According to HSE06, zinc-blende MgSe (F-43m) has a calculated smallest valence-to-conduction band separation at the same k-point of 3.60 eV, a calculated E$_{g}$ (with SOC) of 3.46 eV, a crystal density of 3.24 g/cm^3 and a formation energy ΔE$_{cp}$ relative to the most competing phases of 6 meV per atom. Experimentally, MgSe (F-43m) has a band gap of 4.05 eV (zinc blende, 300 K) and a band gap of 4.0 eV (zincblende). Experimentally, MgSe (cubic) has a density of 4.2 g/cm³.
At the HSE06 level, Mg$_{2}$SeS (No. 115) shows a calculated smallest valence-to-conduction band separation at the same k-point of 3.83 eV and a calculated E$_{g}$ (with SOC) of 3.72 eV.
At the r2SCAN level, GaAlN2 (R3m) shows a calculated smallest valence-to-conduction band separation at the same k-point of 3.07 eV.
According to r2SCAN, OsIrAlSi$_{3}$ (No. 41) has a calculated smallest valence-to-conduction band separation at the same k-point of 1.13 eV.
At the HSE06 level, ZrSn$_{2}$Se$_{4}$ (No. 55) shows a calculated smallest valence-to-conduction band separation at the same k-point of 1.05 eV.
According to HSE06, BeCl2 (P42/nmc) has a calculated smallest valence-to-conduction band separation at the same k-point of 6.62 eV.
According to HSE06, Al$_{2}$WN$_{4}$ (No. 122) has a calculated smallest valence-to-conduction band separation at the same k-point of 3.43 eV and a calculated E$_{g}$ (with SOC) of 3.33 eV.
According to HSE06, TaNS (No. 166) has a calculated smallest valence-to-conduction band separation at the same k-point of 1.56 eV, a calculated E$_{g}$ (with SOC) of 1.46 eV, a crystal density of 7.29 g/cm^3 and a formation energy ΔE$_{cp}$ relative to the most competing phases of -48 meV per atom.
According to HSE06, Zn$_{4}$In$_{5}$RhV$_{2}$O$_{18}$ (No. 12) has a calculated smallest valence-to-conduction band separation at the same k-point of 2.69 eV, a crystal density of 6.35 g/cm^3 and a formation energy ΔE$_{cp}$ relative to the most competing phases of 39 meV per atom.
At the HSE06 level, cubic Y2O3 (Ia-3) shows a calculated smallest valence-to-conduction band separation at the same k-point of 5.68 eV. Experimentally, it has a band gap of 5.6 eV (cubic).
At the HSE06 level, Ca2PtO4 (Pbam) shows a calculated smallest valence-to-conduction band separation at the same k-point of 3.16 eV.
At the HSE06 level, Zn$_{4}$BeS$_{5}$ (No. 119) shows a calculated smallest valence-to-conduction band separation at the same k-point of 3.67 eV, a crystal density of 3.81 g/cm^3 and a formation energy ΔE$_{cp}$ relative to the most competing phases of 27 meV per atom.
At the HSE06 level, Cd$_{2}$ZnGa$_{3}$As$_{3}$S$_{3}$ (No. 25) shows a calculated smallest valence-to-conduction band separation at the same k-point of 1.28 eV, a crystal density of 4.89 g/cm^3 and a formation energy ΔE$_{cp}$ relative to the most competing phases of 30 meV per atom.
At the HSE06 level, germania (GeO$_{2}$) (No. 150) shows a calculated smallest valence-to-conduction band separation at the same k-point of 3.69 eV and a crystal density of 6.36 g/cm^3. Experiment gives GeO2 (phase not stated) a density of 4.228 g/cm³ (298 K). Experiment gives GeO2 (rutile, P42/mnm) a band gap of 4.68 eV (10 K, optical absorption).
At the HSE06 level, titania-OI shows a calculated smallest valence-to-conduction band separation at the same k-point of 3.62 eV. When TiO2 (Pbca) is measured, the band gap is 3.0 eV (brookite).
At the HSE06 level, Ag2CdSnSe4 (Pmn21) shows a calculated smallest valence-to-conduction band separation at the same k-point of 0.79 eV.